Computed values

Calculations on the (100) surface of Sr2Cu2ZnO2Se2 (I4/mmm) (4.0 Å film) with HSE yield an electron affinity χ of 2.58 eV.
With HSE12, we obtain for a vanadium dopant on a palladium site in palladium diselenide (PdSe2) (Pa-3, cubic) (1/8 substitution) a density of electronic states g(E) within roughly 0.4 eV on either side of the Fermi level of 0.418 states/eV per atom.
With r²SCAN, we obtain for Sr2Ca2La4In7Sn (R-3m, rhombohedral) (dopants far apart) a density of electronic states g(E) within roughly 0.4 eV on either side of the Fermi level of 0.588 states/eV per atom and an E_int of the pair (< 0 for attraction) of -0.048 eV.
Calculations on Cd5Zn2S4Se3 (R3m, rhombohedral) with HSE yield a calculated largest energy gap near the Fermi level of 1.548 eV and a calculated gap between the highest occupied and lowest unoccupied levels of 1.548 eV.
Calculations on a (0001) slab of Pt2AuSn4 intermetallic (approximately 9 Å thick, indexed in the unit cell of the ordered structure) with HSE yield a WF of 3.94 eV.
With GGA-PBEsol, we obtain for Y2Zn2Al (P4/mbm) a calculated energy gap of 0.00 eV.
Calculations on Pb_{Sb} (site 3 of 3) in Pt2SnSb3 (platinum tin antimonide) (Pm, monoclinic) (doped with 8.33% lead) with optB88-vdW yield a density of electronic states g(E) within roughly 0.4 eV on either side of the Fermi level of 0.301 states/eV per atom.
Calculations on the (100) surface of LuPtAl (Pnma) (10.0 Å film) with rMS-RPBEl yield a calculated energy gap of 0.00 eV.
Calculations on neutral V_{Ga} (site 5 of 7) in Ga7P3As4 (R3m, rhombohedral) (42-atom host supercell, chemical potentials taken from the elemental phases) with r2SCAN+D4 (remark: doubtful: it includes the strain energy of another functional's geometry) yield a formation enthalpy of 4.82 eV.
Calculations on Pt_{In} in indium(II) telluride (InTe) (Fm-3m, cubic) (1/16 substitution) with r²SCAN (remark: doubtful) yield a substitution energy E_sub of 0.55 eV.
With LMBJ, we obtain for Sn substituting for Bi in NaBiZr2O6 (R3) (1 in 4) a calculated largest energy gap near the Fermi level of 1.642 eV and a calculated gap between the highest occupied and lowest unoccupied levels of 1.584 eV.
Calculations on Ta_{Hf} in CaHfIr intermetallic (P4/nmm, tetragonal) (1/8 substitution) with r²SCAN yield a density of electronic states g(E) within roughly 0.4 eV on either side of the Fermi level of 0.852 states/eV per atom.
Calculations on neutral Ga_{Zr} (next to 3 Bi, 2 Ga and 10 Zr) in Zr10Ga3Bi3 intermetallic (P-62m, hexagonal) (32-atom host supercell, chemical potentials taken from the elemental phases) with r²SCAN yield a formation enthalpy of 0.66 eV.
With OFR2, we obtain for Ti_{Si} in tantalum disilicide (TaSi2) (P3212, trigonal) (1/18 substitution) a density of electronic states g(E) within roughly 0.4 eV on either side of the Fermi level of 0.328 states/eV per atom.
Calculations on PtAuAg2 intermetallic (R-3m, rhombohedral) with EAM (force field) yield a minimum optical phonon frequency ω_min at the Γ point (imaginary modes negative) of 38.01 cm⁻¹.
With PET-OMAD-S (machine-learned potential), we obtain for Bi5As3Se12 (Pm, monoclinic) (remark: doubtful: it relaxed to a cell whose proportions differ from the given one's by over 8%) a max. Γ phonon freq. (computed cell) of 235.9 cm⁻¹ and a ΔE_mix vs. Pnma Bi2Se3 and Pnma As2Se3 of 26.86 meV atom⁻¹.
With r²SCAN, we obtain for the (11-20) surface of Hf4ZnAlN2 (hafnium zinc aluminum nitride) (P-6m2, hexagonal) (4.8 Å thick film) a density of electronic states g(E) within roughly 0.2 eV on either side of the Fermi level of 0.653 states/eV per atom.
Calculations on the (1 1 1) surface of tantalum dihydride (TaH2) (Fm-3m, cubic) (5.2 Å thick film) with r2SCAN+SOC yield an E_surf of 1.13 J m⁻².
Calculations on Zr8Al3In intermetallic (Imm2, orthorhombic) with r2SCAN+SOC yield a density of electronic states g(E) within roughly 0.4 eV on either side of the Fermi level of 0.874 states/eV per atom.
With r²SCAN, we obtain for a neutral S vacancy (site 2 of 2) in SrAl2S4 (Cccm) (28-atom cell) a calculated largest energy gap near the Fermi level of 2.314 eV and a calculated gap between the highest occupied and lowest unoccupied levels of 2.314 eV.
With GGA-PBEsol, we obtain for Hf4NiGe (hafnium nickel germanide) (I422, tetragonal) an elastic stiffness coefficient c33 of 142.4 GPa, an elastic stiffness coefficient c44 of 57.29 GPa, an isotropic Poisson ratio (VRH) of 0.389, a polycrystalline longitudinal sound velocity of 3.754 km s⁻¹, a polycrystalline transverse sound velocity of 1.602 km s⁻¹ and a Debye temperature from elastic constants of 205.2 K.
With OFR2, we obtain for neutral Ga_{V} in VMo3Ga2C2 (vanadium molybdenum gallium carbide) (P3m1, trigonal) (32-atom host supercell, chemical potentials taken from the elemental phases) (remark: doubtful: it includes the strain energy of another functional's geometry) a formation enthalpy of 2.72 eV.
Calculations on RbCoBiCl6 (P312) with HISS (remark: doubtful) yield a hole effective mass m_h* harmonically averaged over directions of 8.960 m_e.
With HSE, we obtain for Ti2Si3C5 (Imm2) a calculated largest energy gap near the Fermi level of 1.608 eV and a calculated gap between the highest occupied and lowest unoccupied levels of 1.608 eV.
With r²SCAN, we obtain for a neutral Ti-on-Si antisite in TiSiO4 (P-421m) (48-atom cell, from the pure elements) a formation enthalpy of -1.45 eV.
Calculations on ScRh3 (Pm-3m) with HSE yield a calculated energy gap of 0.00 eV.
With SOGGA, we obtain for W2RuNi intermetallic (P4/mmm, tetragonal) a density of electronic states g(E) within roughly 0.4 eV on either side of the Fermi level of 0.597 states/eV per atom.
Calculations on Ge6SSeTe4 (P3m1, trigonal) with r2SCAN+rVV10 yield an enthalpy of formation of -0.08 eV/atom.
With HSE, we obtain for LiCrGe2O6(0 0 1) surface (C2/c, monoclinic) (5.1 Å thick film) an E_surf of 1.35 J m⁻².
Calculations on neutral V_{Mn} in HfNbMnCo intermetallic (F-43m, cubic) (cell size N_atoms = 32) with GGA-PBEsol yield a density of electronic states g(E) within roughly 0.4 eV on either side of the Fermi level of 0.785 states/eV per atom, a spin polarisation in the vicinity of the Fermi level of 22.11 %, a cell spin magnetic moment of 7.114 Bohr magnetons and a largest local spin magnetic moment μ_spin of 1.096 Bohr magnetons.
As measured, PbCl2 (Pnma) has a volume of 25.91 Å³/atom (diffraction). Calculations on orthorhombic plumbous chloride with r²SCAN yield a cell volume per atom of 27.1 Å3/atom.
Calculations on Ba2Mg4SbAsBi2 (Cm, monoclinic) with GAM yield an enthalpy of formation of -0.22 eV/atom.